Task: estimate the DFT (r2SCAN) result for the (101) surface plane of GaNaTe2 (#140) (d_slab = 7.8 Å).
Answer: theoretical E_gap 1.37 eV

Task: estimate the DFT (PBE) result for a two-dimensional structure of GeSSeSn (#26) (1 monolayer).
Answer: theoretical E_gap 1.04 eV

Q: What does PBE0@PBE give for the (11-20) surface of MgZnSSe (P3m1) (10.1 Å film)?
A: The theoretical E_gap is 4.15 eV.

Task: estimate the DFT (PBE) result for the (11-20) surface plane of Na2NbO6Ta (#148) (d_slab = 11.1 Å).
Answer: theoretical E_gap 2.82 eV

Task: estimate the HSE06@PBE result for a two-dimensional structure of BiSbSeTe2 (#160) (2 layers thick).
Answer: theoretical E_gap 0.66 eV

Task: estimate the DFT (PBEsol) result for ThCr2Si2-type BaRu2As2 (I4/mmm).
Answer: theoretical E_gap 0.00 eV
Measurements on BaRu2As2 (I4/mmm) find a band gap of 0 eV (metallic, no gap).

Task: estimate the HSE06@PBE result for a two-dimensional structure of As4O2SSe3.
Answer: theoretical E_gap 1.26 eV

Task: estimate the HSE06@PBE result for ZrMo2O8 (P-3m1).
Answer: theoretical E_gap 4.99 eV